Simulation summary

[rVV10] ferroelectric lithium tantalate: unit-cell edge length a = 5.187 Å, c-axis lattice parameter = 13.960 Å; vs observed: a = 5.154, c = 13.781 Å (single crystal, 298 K, congruent composition)
[BEEF-vdW] HoCoO3 in Pnma: V/N = 10.6 Å³/atom; vs observed: volume 10.27 Å³/atom (diffraction)
[DFT-HSE06] yttrium gallium garnet (Y3Ga5O12): E_f = -2.68 eV/atom
[HSEsol] delafossite CuAlO2 in R-3m: static dielectric constant = 8.3; vs observed: static permittivity 9.3 (single crystal, in the basal plane, infrared reflectance and fringe fit)
[SCAN] B2 cesium bromide: c33 = 31.7 GPa, c44 = 8.7 GPa, c66 = 8.7 GPa; vs observed: C44 7.5 GPa (single crystal, 293 K, ultrasonic)
[rVV10] braunite Mn7SiO12: E_f = -1.97 eV/atom; vs observed: formation enthalpy -4260 kJ/mol (braunite, 298.15 K)
[DFT-r2SCAN] neodymium hexaboride (NdB6) in Pm-3m, cubic: V/N = 10.1 Å³/atom; vs observed: volume 10.05 Å³/atom (diffraction)
[DFT-HSE06] calcium iodide (CaI2) in P-3m1, trigonal: E_f = -1.81 eV/atom; vs observed: formation enthalpy -127.8 kcal/mol
[DFT-r2SCAN] NaI in Fm-3m: unit-cell edge length a = 6.476 Å; vs observed: a = 6.46 Å (300 K)
[r2SCANh] cubic lanthana: unit-cell edge length a = 11.365 Å; vs observed: a = 11.36 Å (cubic)
[G0W0@r2SCAN, plus r2SCAN's shift by spin-orbit coupling] alpha-tin monoselenide in Pnma, orthorhombic, geometry optimized at the r²SCAN+rVV10 level: calculated band gap = 1.25 eV; vs observed: band gap 0.92 eV (orthorhombic GeSe-type)
[optB88-vdW] lithium azide (LiN3) in C2/m, monoclinic: bulk modulus = 39 GPa; vs observed: bulk modulus 19.1 GPa (equation of state)